Simulation summary

1. α-cristobalite silicon dioxide, uniaxially strained by +3% along [001]: AM05 volume 16.1 Å³/atom; vs measured: unstrained SiO2 (P41212): volume = 14.36 Å³/atom (301 K, diffraction)